First-principles data

compound  symmetry  system  method  mean atomic volume [Å^3/atom]  measured
TaNbCu3Ag3  P4mm  -  PBEsol  14.9  -
ScHf5  P-62m  -  r2SCAN  22.5  -
Nb4TiCN4  P-6m2  -  HSE06  10.6  -
In2Ga3P3As2  R3m  -  HSE03  23.6  -
ZrNbMo2Ge2  P4mm  -  HSEsol  16.4  -
rutile MgF2  P42/mnm  initial structure: rutile  WC  11.2  volume = 10.88 Å³/atom (diffraction)
Cd2OS  Pnma  -  r2SCAN  18.9  -
NbW2C2N  Amm2  -  PET-OMAD-S (machine-learned potential)  10.5  -
WP  P63/mmc  starting model isostructural with NiAs  PET-OMAD-S (machine-learned potential)  14.3  WP (Pnma): volume = 14.39 Å³/atom (diffraction)
CaZnSn  P63mc  at 1.5 GPa  LDA  21.3  CaZnSn (P63mc) at ambient pressure: volume = 23.86 Å³/atom (diffraction)
CdS  P42/mnm  -  Stillinger-Weber (force field)  27.3  CdS (F-43m): volume = 24.81 Å³/atom (diffraction)
ScZrAl4  F-43m  -  r2SCAN  17.7  -
SrSnN2  I-42d  -  SOGGA  16.6  -
TaNb3As4  C2  -  PBEsol  17.1  -
Pd5AgTe  P4/mmm  -  PBEsol  16.7  -
CdInSbTe  R3m  -  PET-OMat-S (machine-learned potential)  36.6  -
H4SnP2F2  C2/m  biaxial ε∥ = -1%, (001) plane  HSE06+D3(BJ)  14.0  -
Lu2RhNi  P4/mmm  -  PBEsol  17.7  -
MgAgP  P4/nmm  -  vdW-DF2  19.5  -
ZrSnPtSe6  Cm  -  rVV10  25.0  -
NaCdIrH6  F-43m  at 5 GPa  r²SCAN+SOC  8.7  -
Cd2Mg2STe2Se  Amm2  -  rSCAN  29.8  -
Hf2Te2SeS7  P1  -  r²SCAN+D3(BJ)  24.0  -
SrZnInGa2  Imm2  -  r2SCAN  22.2  -